Computed values

Calculations on TaNbCl8 (P422) with DFT-PBEsol (remark: doubtful: the gap is so narrow that the bands may be crossed or inverted) yield a theoretical E_g^dir of 0.205 eV. With DFT (r2SCAN), we obtain for sodium lanthanum titanate (P4/mmm) (remark: doubtful) a heat of formation of -3.38 eV per atom. With TPSS, we obtain for AgSbHf2O6 (R3) a theoretical band gap E_g of 2.95 eV. Calculations on C15 ScAl2 with DFT-PBEsol yield a mean atomic volume of 17.8 A^3/atom. Calculations on CrNbMo2C2 (P3m1) with PET-OMat-S (machine-learned potential) yield a Voigt–Reuss–Hill shear modulus of 112.8 GPa, an E_Hill of 291.8 GPa, a single-crystal elastic constant C11 of 423.1 GPa, a single-crystal elastic constant C12 of 131.3 GPa, a single-crystal elastic constant C13 of 152.3 GPa and a single-crystal elastic constant C33 of 398.4 GPa. Measurements on SnO2 (tetragonal, P42/mnm) find a formation enthalpy of -577.63 kJ/mol (298 K). Calculations on stannic oxide (R32) with DFT (r2SCAN) (remark: doubtful: it includes the strain energy of another functional's geometry) yield a heat of formation of -1.39 eV per atom. With HSE06@PBE, we obtain for Cs5RbF6 (P-3m1) a theoretical E_g^dir of 7.781 eV. With MACE-MPA-0 (machine-learned potential), we obtain for NbCo (Pm-3m) a mean atomic volume of 14.6 A^3/atom. With DFT-PBEsol, we obtain for ZrNbPt2 (Amm2) a mean atomic volume of 17.2 A^3/atom. Calculations on rock-salt rubidium hydride (Fm-3m) (+1.5% biaxial strain parallel to (001), zero out-of-plane strain) with PET-MAD-S 1.6 (machine-learned potential) (remark: without LO-TO splitting) yield a highest Γ-point phonon frequency of 450 cm⁻¹. Calculations on Sb2GaPAs2 (Immm) (at p = 2 GPa) with DFT-PBEsol yield an average DOS within approximately ±0.2 eV of the Fermi level of 0.378 states/eV per atom. With Stillinger-Weber (force field), we obtain for Zn10SSe8Te (Cm) a mean atomic volume of 23.1 A^3/atom. With DFT-PBEsol, we obtain for Ni4SiGe3 (Pm) (-2% biaxial strain in the (001) plane) a mean atomic volume of 12.6 A^3/atom. Calculations on SnWTe8 (P422) with PET-OMat-S (machine-learned potential) yield a heat of formation of 0.05 eV per atom. Calculations on LiBSiSe4 (I-4) with DFT-PBEsol (remark: doubtful) yield an electron effective mass of 0.63 m_0. Experimentally, OsS2 (Pa-3) has a formation enthalpy of -146.9 kJ/mol, or -0.5075 eV/atom (cubic, 298 K). Calculations on pyrite-type OsS2 (Pa-3) with PET-MAD-S 1.6 (machine-learned potential) yield a heat of formation of -0.53 eV per atom. Calculations on SnPbSSe (P3m1) with DFT (LDA) yield an electron effective mass of 0.32 m_0. With WC, we obtain for K2HCl (P4/mbm) (in the Tl2HCl lattice) a theoretical band gap E_g of 3.23 eV. With DFT (LDA), we obtain for Ti3SnO8 (C2/m) (-1.2% biaxial strain parallel to (001)) a unit cell dimension a of 9.077 Å, a unit-cell edge length b of 5.910 Å, a c-axis length of 4.687 Å, a mass per unit volume of 5.156 g/cc, an average nearest-neighbor distance ⟨d_NN⟩ of 1.936 Å and a shortest Sn–neighbor distance in the first coordination shell of 2.030 Å. Calculations on V2N3 (P-3m1) with DFT-PBEsol yield a unit cell dimension a of 2.780 Å, a c-axis length of 6.195 Å, a mass per unit volume of 5.762 g/cc and an average nearest-neighbor distance ⟨d_NN⟩ of 1.740 Å. As measured, InP (F-43m) has a bulk modulus of 71 GPa (from measured elastic constants). Calculations on indium(III) phosphide (P-6m2) with PET-OMAD-S (machine-learned potential) yield a K_0 of 70 GPa. With LAK, we obtain for Mg7V (I4/mmm) (-1.2% biaxial strain in the (110) plane) an average DOS within approximately ±0.4 eV of the Fermi level of 0.422 states/eV per atom and a maximum spin magnetic moment on a single atom of 2.775 Bohr magnetons. Calculations on SrNi2As2 (I4/mmm) (+2.4% biaxial strain in the (001) plane) with DFT-PBE yield a mean atomic volume of 18.5 A^3/atom. Calculations on SrLuAl4Ge4 (P2/m) (+0.8% biaxial strain parallel to (001)) with DFT-PBE yield a theoretical band gap E_g of 0.00 eV.